Simulation summary

Task: estimate the PW91 result for the (010) Ni₂Pt₂Co surface (Imm2) (7.2 Å thick film).
Answer: work function 5.21 eV

Q: What does DFT (PBE) give for the (001) cubic cobalt monogermanide surface (4.6 Å thick film)?
A: The surface energy is 1.26 J/m².

Q: What does DFT (PBEsol) give for Sb₄Se₃SI₄ (Pm)?
A: The mean distance from S to its 3 nearest neighbours is 2.629 Å and the mean distance from Se to its 3 nearest neighbours is 2.745 Å.

Task: estimate the DFT (PBEsol) result for In substituting for Mo in MoC (P63/mmc) (1 in 18).
Answer: density of states within about 0.4 eV of the Fermi level 0.380 states/eV per atom

Q: What does DFT (PBE) give for N substituting for O (2-fold site) in LaCu2InO4 (C2/m) (under +2% of biaxial strain in the (001) plane (on the ordered crystal's own axes), 12.5% N)?
A: The net spin moment of the cell is 1 μB and the largest spin moment on one atom is 0.308 μB.

Q: What does PET-OMat-S (machine-learned potential) give for the (11-20) surface of Al2NP (R3m) (3.4 Å film)?
A: The surface energy is 0.40 J/m².

Q: What does EAM (force field) give for CuNiCo₃ (Imm2)?
A: The lowest optical phonon at the zone centre (negative if imaginary) is 101.1 cm⁻¹.

Q: What does HSE06 hybrid DFT give for Ti₄LaPbSrNaO₁₂ (P4̄2m) (remark: doubtful: it includes the strain energy of another functional's geometry)?
A: The energy of mixing from NaSr2LaTi4O12 and NaPb2LaTi4O12 in the P-42m structure is 1.753 meV/atom.

Task: estimate the PET-OMAD-S (machine-learned potential) result for ordered Sn₀.₂₅Si₀.₂₅Ge₀.₅ (P4̄m2).
Answer: energy of mixing from SiGe and SnGe in the F-43m structure 38.45 meV/atom

Q: What does DFT (PBE) give for the (010) Sn₂ZnNa₆ surface (C2/m) (5.4 Å thick film) (remark: doubtful: it includes the strain energy of another functional's geometry)?
A: The surface energy is 0.34 J/m².

Q: What does PBE+D3(BJ) give for a freestanding sheet of SnZr₂HfSe₈ (C2/m) (layer count 2) (remark: doubtful: the gap is so narrow that the bands may be crossed or inverted)?
A: The computed band gap is 0.02 eV.

Q: What does PW91 give for the (111) surface of diamond cubic Si (Fd-3m) (9.4 Å film, hydrogen-capped)?
A: The ionization energy is 4.90 eV.

Task: estimate the DFT (PBE) result for Sn₂Rh₃La₃Sb (Amm2).
Answer: formation energy -0.89 eV per atom

Q: What does DFT (PBEsol) give for a F-for-O substitution (6-fold site) in tetragonal strontium hafnate (I4/mcm) (sublattice concentration 1/18)?
A: The lattice constant a is 5.717 Å, the lattice constant c is 8.293 Å, the mean distance from the doped site to its 2 nearest neighbours is 2.200 Å and the change in volume per atom is 0.843 %.

Q: What does DFT (PBEsol) give for the (0001) surface of Ir3Pt (P63/mmc) (4.5 Å film)?
A: The density of states within about 0.2 eV of the Fermi level is 1.316 states/eV per atom.

Q: What does HSEsol give for VHfO₄ (Pc)?
A: The largest spin moment on one atom is 0.996 μB.

Task: estimate the HSE06@PBE result for a sheet of Sn2Ge2S3Te (Pm) (2 layers).
Answer: computed smallest direct gap 1.050 eV

Q: What does DFT (PBE) give for the (0001) dhcp aluminum surface (11.8 Å thick film)?
A: The surface energy is 0.84 J/m².
Measurements on Al (Fm-3m) find a mean surface energy of 1.1 J/m² (300 K, approximate).

Task: estimate the r²SCAN+rVV10 result for TaAgS₃ (Cmcm).
Answer: density of states within about 0.4 eV of the Fermi level 0.040 states/eV per atom

Q: What does RPBE give for the neutral Pd vacancy (next to 4 S) in PdSeS (P2₁/c) (24-atom host supercell)?
A: The density of states within about 0.4 eV of the Fermi level is 0.278 states/eV per atom.

Task: estimate the DFT (PBEsol) result for the (001) NbWSi₄ surface (I4₁/amd) (8.0 Å thick film).
Answer: mean distance to the nearest neighbour 2.531 Å, distance between the film's outermost nuclei 6.362 Å and shortest distance between two atoms 2.518 Å

Q: What does DFT (PBE) give for Nb substituting for Hf in rock-salt HfC (Fm-3m) (25% Nb) (remark: doubtful)?
A: The density of states within about 0.4 eV of the Fermi level is 0.211 states/eV per atom.

Q: What does DFT (PBE) give for a F-for-C substitution in ordered Hf₀.₅Zr₀.₅C (R3̄m) (sublattice concentration 1/14)?
A: The density of states within about 0.4 eV of the Fermi level is 0.194 states/eV per atom.

Q: What does DFT (PBE) give for ZnAgZr4 (Cmmm)?
A: The density is 7.072 g/cm³, the mean distance to the nearest neighbour is 2.991 Å, the lattice constant a is 4.583 Å, the lattice constant b is 11.99 Å, the lattice constant c is 4.599 Å and the mean distance from Zn to its 12 nearest neighbours is 3.078 Å.

Task: estimate the DFT (PBEsol) result for BiIn₄P₃ (I4mm).
Answer: energy of mixing from InBi and InP in the P4/nmm structure 45.37 meV/atom

Q: What does DFT (PBEsol) give for a neutral As interstitial in chalcopyrite SnMgAs₂ (32-atom host supercell) (remark: doubtful)?
A: The net spin moment of the cell is 0.381 μB and the largest spin moment on one atom is 0.040 μB.

Q: What does DFT (PBEsol) give for ordered Zr₀.₅Ti₀.₅O₂ (I4̄m2)?
A: The computed band gap is 2.19 eV.
When Zr0.5Ti0.5O2 (alloy, Pbcn) is measured, the band gap is 3.65 eV (diffuse reflectance at room temperature).

Q: What does r2SCAN meta-GGA give for the (11-20) surface of In3GaAlP5 (R3m) (4.0 Å film)?
A: The electron affinity is 3.57 eV.

Q: What does DFT (PBE) give for PbHfZr₂Ba₄O₁₂ (I4/mmm)?
A: The formation energy is -2.89 eV per atom.

Task: estimate the r2SCAN meta-GGA result for neutral interstitial Cu in α-NaFeO2-type potassium bismuth sulfide (relative to the pure elements, supercell of 28 atoms).
Answer: formation energy 1.92 eV

Q: What does PBE+D3 give for the (112̄0) NaGeN surface (P6₃mc) (4.7 Å thick film)?
A: The computed smallest direct gap is 1.325 eV.

Task: estimate the revPBE result for the neutral Ge vacancy (next to 4 Si) in ordered Ge₀.₄Si₀.₆ (Cm) (30-atom host supercell) (remark: doubtful).
Answer: net spin moment of the cell 0.444 μB and largest spin moment on one atom 0.080 μB